LiCu2Si (Fm-3m): theory against experiment

Volume: experiment: 12.04 Å³/atom (diffraction) | calculated: r²SCAN+rVV10 11.5 Å³/atom; r²SCAN 11.58 Å³/atom; MACE-MPA-0 (machine-learned potential) 11.94 Å³/atom; PET-OMat-S (machine-learned potential) 11.88 Å³/atom; HSE06 11.92 Å³/atom; LDA 11.01 Å³/atom; HSE12s+SOC 12.04 Å³/atom; AM05 11.48 Å³/atom; PBEsol 11.46 Å³/atom; PET-OMAD-S (machine-learned potential) 11.46 Å³/atom; r²SCAN-L 11.75 Å³/atom; WC 11.51 Å³/atom; PBE 11.95 Å³/atom
Lattice constant a: experiment: 5.776 Å (diffraction) | calculated: r²SCAN 5.702 Å; PBEsol 5.687 Å